We ran rev-vdW-DF2 on a 2D slab of PbI2 in #64 (1 layer) and found that its ionization potential is 6.51 eV. We ran LDA on a 2D slab of WSSe in #160 (1 layer) (remark: doubtful) and found that its ionization potential is 5.33 eV. We ran PBEsol on the (100) facet of CsCuO in #63 (8.9 Å film) and found that its ionization potential is 2.40 eV. When the (10-10) facet of ScGaN2 in #166 (5.4 Å film) is calculated with PBE, the ionization potential is 3.49 eV. We ran r2SCAN+D4 on a sheet of InS in C2/m (2 layers) and found that its ionization potential is 6.02 eV. When a 2D slab of WMoS3Te in #6 (2 layers) is calculated with r2SCAN+D3(BJ) (remark: doubtful), the ionization potential is 6.00 eV. When the (010) facet of Pb3Se2Te in #11 (4.4 Å film) is calculated with PBEsol, the ionization potential is 4.79 eV. We ran HSE06@PBE on the (010) facet of Ta2O5 in #59 (13.0 Å film) and found that its ionization potential is 6.81 eV. We ran PBEsol on the (001) facet of columbite TiO2 (4.9 Å film) and found that its ionization potential is 7.01 eV. Measurements on TiO2 (P42/mnm) find an ionisation energy of 7.36 eV (single crystal, (001) face, photoelectron spectroscopy). When the (0001) surface of geikielite (MgTiO3) in R-3 (18.5 Å film) is calculated with PBEsol, the ionization potential is 5.93 eV. We ran HSE03 on a sheet of GeS and found that its ionization potential is 5.36 eV. When the (010) facet of In3Al2P3As2 in #8 (4.1 Å film) is calculated with PBE, the ionization potential is 5.36 eV. We ran LAK on the (11-20) facet of MgCdS2 in #166 (15.2 Å film) and found that its ionization potential is 5.43 eV. We ran PBEsol on the (010) facet of Mg5ZnO6 in #65 (12.7 Å film) and found that its ionization potential is 4.36 eV. When the (010) facet of SiGe2N4 in #11 (4.5 Å film) is calculated with optB88-vdW, the ionization potential is 6.16 eV. We ran r2SCAN on the (11-20) surface of Ge2SiC in P3m1 (8.8 Å film) and found that its ionization potential is 4.68 eV.